{"formula": "β-boron trioxide", "xc": "first-order quasi-harmonic phonons in HSE06 (with r2SCAN's k-mesh correction)", "mean atomic volume at 300 K from the HSE06 hybrid functional with lattice vibrations included [A^3/atom]": 7.54, "absolute ratio of negative- to positive-Grüneisen mode contributions to thermal expansion at 300 K (HSE06) [%]": 0.00, "lab value": "B2O3 (P3121): volume = 9.05 Å³/atom (diffraction)"}
{"formula": "platinum hafnium oxide (PtHfO4)", "sg": "Imma", "xc": "first-order quasi-harmonic phonons in HSE06 (with r2SCAN's k-mesh correction)", "mean atomic volume at 300 K from the HSE06 hybrid functional with lattice vibrations included [A^3/atom]": 11.67, "absolute ratio of negative- to positive-Grüneisen mode contributions to thermal expansion at 300 K (HSE06) [%]": 22}
{"formula": "calcium platinum oxide (CaPt3O6)", "sg": "Cmmm", "xc": "first-order quasi-harmonic phonons in HSE06 (with r2SCAN's k-mesh correction)", "mean atomic volume at 300 K from the HSE06 hybrid functional with lattice vibrations included [A^3/atom]": 11.80, "absolute ratio of negative- to positive-Grüneisen mode contributions to thermal expansion at 300 K (HSE06) [%]": 2, "lattice thermal expansion coefficient (1/a)(da/dT) at 300 K using HSE06 [ppm/°C]": 5.1, "coefficient of linear thermal expansion αb along b at 300 K calculated with the HSE06 hybrid functional [ppm/°C]": 5.2, "coefficient of linear thermal expansion αc along c at 300 K calculated with the HSE06 hybrid functional [ppm/°C]": 3.9, "CLTE in the direction of lowest expansion (HSE06, 300 K) [ppm/°C]": 3.9}
{"formula": "spinel zinc rhodium oxide", "xc": "first-order quasi-harmonic phonons in HSE06 (with r2SCAN's k-mesh correction)", "mean atomic volume at 300 K from the HSE06 hybrid functional with lattice vibrations included [A^3/atom]": 11.05, "absolute ratio of negative- to positive-Grüneisen mode contributions to thermal expansion at 300 K (HSE06) [%]": 3, "lab value": "volume = 11.12 Å³/atom (diffraction)"}
{"formula": "Mg4B6O12Te", "sg": "I-43m", "xc": "first-order quasi-harmonic phonons in HSE06 (with r2SCAN's k-mesh correction)", "mean atomic volume at 300 K from the HSE06 hybrid functional with lattice vibrations included [A^3/atom]": 10.42, "absolute ratio of negative- to positive-Grüneisen mode contributions to thermal expansion at 300 K (HSE06) [%]": 23}
{"formula": "ZnBe2S3", "sg": "Imm2", "xc": "first-order quasi-harmonic phonons in HSE06 (with r2SCAN's k-mesh correction)", "mean atomic volume at 300 K from the HSE06 hybrid functional with lattice vibrations included [A^3/atom]": 16.18, "absolute ratio of negative- to positive-Grüneisen mode contributions to thermal expansion at 300 K (HSE06) [%]": 2}
{"formula": "hexagonal rhodium monoboride", "xc": "first-order quasi-harmonic phonons in HSE06 (with r2SCAN's k-mesh correction)", "mean atomic volume at 300 K from the HSE06 hybrid functional with lattice vibrations included [A^3/atom]": 10.05, "absolute ratio of negative- to positive-Grüneisen mode contributions to thermal expansion at 300 K (HSE06) [%]": 0.00}
{"formula": "zinc difluoride", "sg": "Pbcn", "xc": "first-order quasi-harmonic phonons in HSE06 (with r2SCAN's k-mesh correction)", "mean atomic volume at 300 K from the HSE06 hybrid functional with lattice vibrations included [A^3/atom]": 11.75, "absolute ratio of negative- to positive-Grüneisen mode contributions to thermal expansion at 300 K (HSE06) [%]": 2, "lattice thermal expansion coefficient (1/a)(da/dT) at 300 K using HSE06 [ppm/°C]": 15.5, "coefficient of linear thermal expansion αb along b at 300 K calculated with the HSE06 hybrid functional [ppm/°C]": 11.9, "coefficient of linear thermal expansion αc along c at 300 K calculated with the HSE06 hybrid functional [ppm/°C]": 7.5, "CLTE in the direction of lowest expansion (HSE06, 300 K) [ppm/°C]": 7.5, "lab value": "ZnF2 (P42/mnm): volume = 11.55 Å³/atom (diffraction); ZnF2 (rutile, P42/mnm): linear thermal expansion coefficient = 8.7 10⁻⁶/K (in the basal plane, 298 K), linear thermal expansion coefficient = 11.6 10⁻⁶/K (along c, 298 K, x-ray diffraction)"}
{"formula": "CaAs2O6", "sg": "P-31m", "xc": "first-order quasi-harmonic phonons in HSE06 (with r2SCAN's k-mesh correction)", "mean atomic volume at 300 K from the HSE06 hybrid functional with lattice vibrations included [A^3/atom]": 11.59, "absolute ratio of negative- to positive-Grüneisen mode contributions to thermal expansion at 300 K (HSE06) [%]": 1, "lattice thermal expansion coefficient (1/a)(da/dT) at 300 K using HSE06 [ppm/°C]": 5.0, "coefficient of linear thermal expansion αb along b at 300 K calculated with the HSE06 hybrid functional [ppm/°C]": 5.0, "coefficient of linear thermal expansion αc along c at 300 K calculated with the HSE06 hybrid functional [ppm/°C]": 8.9, "CLTE in the direction of lowest expansion (HSE06, 300 K) [ppm/°C]": 5.0}
{"formula": "hexagonal tantalum disilicide", "xc": "first-order quasi-harmonic phonons in HSE06 (with r2SCAN's k-mesh correction)", "mean atomic volume at 300 K from the HSE06 hybrid functional with lattice vibrations included [A^3/atom]": 14.51, "absolute ratio of negative- to positive-Grüneisen mode contributions to thermal expansion at 300 K (HSE06) [%]": 0.00, "lab value": "volume = 14.47 Å³/atom (diffraction)"}
{"formula": "gallium aluminum nitride (GaAl3N4)", "sg": "P-43m", "xc": "first-order quasi-harmonic phonons in HSE06 (with r2SCAN's k-mesh correction)", "mean atomic volume at 300 K from the HSE06 hybrid functional with lattice vibrations included [A^3/atom]": 10.73, "absolute ratio of negative- to positive-Grüneisen mode contributions to thermal expansion at 300 K (HSE06) [%]": 3, "lattice thermal expansion coefficient (1/a)(da/dT) at 300 K using HSE06 [ppm/°C]": 3.1, "coefficient of linear thermal expansion αb along b at 300 K calculated with the HSE06 hybrid functional [ppm/°C]": 3.1, "coefficient of linear thermal expansion αc along c at 300 K calculated with the HSE06 hybrid functional [ppm/°C]": 3.1, "CLTE in the direction of lowest expansion (HSE06, 300 K) [ppm/°C]": 3.1}
{"formula": "La2ThSi6CN10", "sg": "Cmm2", "xc": "first-order quasi-harmonic phonons in HSE06 (with r2SCAN's k-mesh correction)", "mean atomic volume at 300 K from the HSE06 hybrid functional with lattice vibrations included [A^3/atom]": 12.72, "absolute ratio of negative- to positive-Grüneisen mode contributions to thermal expansion at 300 K (HSE06) [%]": 2}